DFT results

Crystal & Space group & Case & Functional & Result & experiment \\
\hline
rock-salt YP & Fm-3m & - & MACE-MPA-0 (machine-learned potential) & volume 22.8 Å³ per atom & volume 22.57 Å³/atom (diffraction) \\
Ti2CrCN2 & P3m1 & - & MACE-MPA-0 (machine-learned potential) & K$_{0}$ 259 GPa & - \\
MgCdGa$_{4}$O$_{8}$ & F$\bar{4}$3m, No. 216 & - & GGA-PBE & volume 11.4 Å³ per atom & - \\
W$_{4}$Se$_{5}$Te$_{3}$ & P3m1, No. 156 & -1.5% strain applied along the [1$\bar{1}$00] axis & HSE06 & theoretical bandgap 1.05 eV & - \\
HfZrGe$_{2}$O$_{8}$ & P422, No. 89 & -2.4% (001) biaxial strain & GGA-PBEsol & E$_{strained}$ − E$_{unstrained}$ 18.22 meV atom⁻¹; mean in-plane stress σ$_{∥}$ (positive = tensile) -12.01 GPa & - \\
Al2TeSe & R3m & - & B3LYP & theoretical bandgap 2.05 eV & - \\
TiGeO$_{4}$ & Cmmm, No. 65 & at the lattice parameters of SnGeO$_{4}$ & HSE06 & theoretical lowest direct band-gap energy E$_{dir}$ 2.537 eV & - \\
pyrite-type ruthenium disulfide & - & -4.5% strain applied along the [111] axis & GGA-PBE & electron effective mass m* 0.36 mₑ & - \\